Calculated properties

When dicobalt boride (I4/mcm, tetragonal) is calculated with optB88-vdW, the spin moment of Co is 1.03 μB. In experiments on it, the ordered moment is 0.764 μB (for Co, saturation magnetization).
We ran HSEsol on bismuthinite (Bi2S3) (Pnma) and found that its volume is 24.6 Å³/atom. When Bi2S3 (Pnma) is measured, the volume is 25.36 Å³/atom (diffraction).
When orthorhombic CaZrO3 (Pnma) is calculated with rVV10, the lattice constant a is 5.817 Å, the lattice constant b is 8.080 Å and the lattice constant c is 5.621 Å. Experimentally, it has a = 5.759, b = 8.007, c = 5.583 Å (diffraction, on the paper's own axes).
We ran QSGW on wurtzite BeO (P63mc) (on the r2SCAN structure) and found that its calculated band gap is 12.60 eV. In the lab, BeO (P63mc) shows a band gap of 10.6 eV.
We ran revPBE on dilithium tetraborate (I41cd, tetragonal) and found that its bulk modulus is 41 GPa.
When ferric selenite (P63/m, hexagonal) is calculated with optB86b-vdW (remark: in its own antiferromagnetic order), the net magnetic moment is 0.00 μB/atom.
We ran B3LYP on tetragonal spinel trimanganese tetroxide (DFT+U geometry obtained with the r2SCAN functional) and found that its calculated band gap is 3.04 eV.
We ran r²SCAN on HfPtSn (F-43m) and found that its calculated band gap is 1.05 eV.
We ran LAK on NaB15 (Imma, orthorhombic) and found that its calculated band gap is 0.06 eV.
When delta-Y2S3 (P21/m) is calculated with r²SCAN, the volume is 23.9 Å³/atom. When it is measured, the volume is 23.57 Å³/atom (293 K, diffraction).
We ran r2SCAN0 on B2 ZrRu (Pm-3m, cubic) and found that its formation energy is -0.99 eV/atom. Experimentally, it has a formation enthalpy of -137 kJ/mol (calorimetry).
We ran r²SCAN on rutile stannic oxide and found that its static dielectric constant is 11.2. In experiments on it, the static permittivity is 13 (cassiterite, natural mineral grains).
When LaCOB (Cm, monoclinic) is calculated with r2SCAN0, the isotropic shear modulus is 43.7 GPa, the isotropic Young's modulus is 115 GPa, the isotropic Poisson's ratio is 0.319, the elastic constant C11 is 167 GPa, the elastic constant C12 is 71.0 GPa and the elastic constant C13 is 86.3 GPa.
When delafossite silver gallium oxide (R-3m, rhombohedral) is calculated with revPBE+D3, the volume is 12.1 Å³/atom. Experiment gives AgGaO2 (Pna21) a volume of 13.59 Å³/atom (293 K, diffraction).
We ran HSE06+D3 on cobalt metatitanate (R-3, rhombohedral) (remark: D3 may have made this false; the highest polar mode's) and found that its TO phonon at Γ is 712 cm⁻¹.
When Ba2V4Te3O18 (C2/c, monoclinic) is calculated with BEEF-vdW (remark: it relaxed far from the starting structure), the formation energy is -2.13 eV/atom.